1. ordered Sn0.5Si0.5O2 (space group I-4, #82), at the lattice parameters of GeSiO4: optB88-vdW C44 17.15 GPa
2. TiAl3O6 (space group R3, #146): r²SCAN (remark: doubtful: it includes the strain energy of another functional's geometry) ΔE_f -3.23 eV per atom
3. In3As2Sb (space group Imm2, #44), -2% [100] uniaxial strain: GGA-PBE longest Sb bond length in the first coordination shell 2.860 Å, average Poisson strain 0.525 %
4. ordered Si0.5Ge0.5 (space group Pm, #6): Tersoff (force field) volume 21.3 Å³/atom
5. Mo3VS2Te6 (space group Pmm2, #25): DFT-LDA volume 22.8 Å³/atom
6. Ga3NAs2 (space group P3m1), +1% uniaxial strain along [0001], other dimensions held: GGA-PBE electronic DOS in a window of about ±0.2 eV centered on the Fermi energy 0.108 states/eV per atom, E_strain 0.930 meV per atom, stress along the uniaxial loading direction (positive for tension) 1.596 GPa
7. La3Fe5ZrO14 (space group P321, #150): PBE+U volume 13.9 Å³/atom
8. 1T-tantalum diselenide: r2SCAN+rVV10 volume 22.3 Å³/atom; vs experiment: TaSe2 (P63/mmc): volume = 21.67 Å³/atom (diffraction)
9. fcc nickel: RPBE electronic DOS in a window of about ±0.2 eV centered on the Fermi energy 1.707 states/eV per atom, avg. Fermi velocity v_F 2.769 10⁵ m/s, degree of spin polarisation around E_F -79.04 %, G_Hill 91.02 GPa, VRH Young's modulus 234.0 GPa, C11 257.9 GPa; vs experiment: shear modulus = 78 GPa (fcc), Young's modulus = 214 GPa (293 K), C11 = 247 GPa (fcc, 300 K)
10. ordered Si0.5Sn0.5 (space group R-3m, #166): GGA-PBE cell length a 4.236 Å, lattice constant c 21.42 Å, mass per unit volume 4.393 g/cm^3, mean nearest-neighbour (NN) spacing 2.573 Å
11. MnSiP (space group Cmce, #64): GGA-PBE maximum local spin moment 0.000 μ_B
12. BiSb3S2Te4 (space group R3m, #160), -2.4% (001) biaxial strain: PBE+D3(BJ) cell length a 4.080 Å, lattice constant c 59.18 Å, mass per unit volume 6.708 g/cm^3, mean nearest-neighbour (NN) spacing 2.898 Å, smallest first-neighbour distance of sulfur 2.700 Å, longest S bond length in the first coordination shell 2.755 Å
13. ZrGeO4 (zirconium germanate) (space group P4/nbm, #125): DFT-LDA (remark: doubtful) hole eff. mass (directional harmonic avg.) 2.543 m₀
14. ordered Mg0.5Zn0.5O (space group Pmn2_1, #31), +3% [001] uniaxial strain: GGA-PBE longest Zn bond length in the first coordination shell 2.031 Å, average Poisson strain -0.866 %
15. Mn2Sb (dimanganese antimonide) (space group P4/nmm, #129), FM state: GGA-PBEsol volume 15.5 Å³/atom; vs experiment: Mn2Sb (P4/nmm): volume = 18.17 Å³/atom (diffraction)
16. Bi5SbSeTe8, two-dimensional (2D) nanosheet, +2% in-plane biaxial strain: GGA-PBEsol hole eff. mass (directional harmonic avg.) 0.625 m₀, E_strain 5.545 meV per atom, average in-plane stress σ_2D (+ tensile, − compressive) 1.354 N/m
17. ordered In0.5Ga0.5As0.5Sb0.5 (space group Pmm2, #25), at the lattice parameters of InGaPSb: GGA-PBEsol lowest zone-centre optic mode frequency (negative when imaginary) 35.28 cm⁻¹
18. antifluorite rubidium sulfide (space group Fm-3m, #225), at 6 gigapascals: GGA-PBE cell length a 7.259 Å, mass per unit volume 3.526 g/cm^3, mean nearest-neighbour (NN) spacing 3.143 Å, smallest first-neighbour distance of sulfur 3.143 Å, longest S bond length in the first coordination shell 3.143 Å, volume strain ε_V -20.49 %; vs experiment: Rb2S (Fm-3m) at ambient pressure: a = 7.65 Å, density = 2.912 g/cm³ (given as specific gravity)
19. MgZnBr4 (space group Cmmm): HSE06@PBE calculated E_gap 3.33 eV
20. Ga2NP (space group P3m1, #156), -3% (0001) biaxial strain: PET-OMat-S (machine-learned potential) volume 15.4 Å³/atom
21. IrCu5 (space group R-3m, #166), at 1.5 gigapascals: GGA-PBE volume 13.1 Å³/atom
22. ordered W0.5Mo0.5PCl (space group P-6m2, #187), at 6 gigapascals: GGA-PBE electronic DOS in a window of about ±0.2 eV centered on the Fermi energy 0.646 states/eV per atom
23. Li2TaNbO6 (space group R3), -2.4% biaxial strain in the (0001) plane: PET-OMAD-S (machine-learned potential) E_strain 8.541 meV per atom, average of the two in-plane principal stresses (tension taken as positive) -5.480 GPa
24. Pb2Ga2Te5 (space group P-3m1), -3% biaxial strain in the (11-20) plane, other dimensions held: rev-vdW-DF2 electronic DOS in a window of about ±0.2 eV centered on the Fermi energy 0.401 states/eV per atom, E_strain 17.41 meV per atom, average of the two in-plane principal stresses (tension taken as positive) -3.342 GPa
25. IrCoCu2Al4 (space group Cmm2, #35), +0.75% [010] uniaxial strain: MACE-MPA-0 (machine-learned potential) E_strain 0.577 meV per atom, stress along the uniaxial loading direction (positive for tension) 1.904 GPa
26. YGaAlN3 (space group Cm), Cm order with 57% unlike pairs: PET-MAD-S 1.6 (machine-learned potential) volume 12.8 Å³/atom
27. AsTe (space group Fm-3m, #225), +0.5% (001) biaxial strain: revTPSS electronic DOS in a window of about ±0.2 eV centered on the Fermi energy 0.531 states/eV per atom, avg. Fermi velocity v_F 15.05 10⁵ m/s, E_strain 0.610 meV per atom, average of the two in-plane principal stresses (tension taken as positive) 0.775 GPa
28. hexagonal lanthanum oxide, +0.75% (0001) biaxial strain: GGA-PBEsol volume 16.0 Å³/atom; vs experiment: unstrained La2O3 (Ia-3): volume = 18.62 Å³/atom (diffraction)
29. HfZr2WBr12 (space group R-3m): PET-MAD-S 1.6 (machine-learned potential) volume 35.9 Å³/atom
30. Ba2P (space group R-3m): rSCAN (remark: doubtful: it includes the strain energy of another functional's geometry) ΔE_f -1.02 eV per atom
31. PbSi2CGe2 (space group Cm, #8): r²SCAN ΔE_f 0.34 eV per atom
32. ordered Mg0.5Zn0.5GeO3 (space group R3, #146): SevenNet-l3i5 (machine-learned potential) volume 10.2 Å³/atom